Simulation summary

At the PET-OMAD-S+D3(BJ) (machine-learned potential) level, Hf₂ZrS₄TeSe in Cm, No. 8 shows a volume of 22 Å³ per atom. At the DFT (PBE) level, calcite CaCO₃ in R-3c, No. 167 shows a volume of 13 Å³ per atom. Experimentally, CaCO3 (R-3c) has a volume of 12.23 Å³/atom (298 K, diffraction).